DFT results

[r2SCAN] rhombohedral GdCoF6 (R-3, #148): theoretical density = 5.02 g/cm^3, energy relative to the most stable decomposition products = 69 meV/atom, energy of cohesion = 4.96 eV per atom
[r2SCAN+rVV10] Rb2CuVS4 (F222): cell volume per atom = 25.9 Å³ per atom; vs lab value: Rb2CuVS4 (Fddd): volume = 26.55 Å³/atom (293 K, diffraction)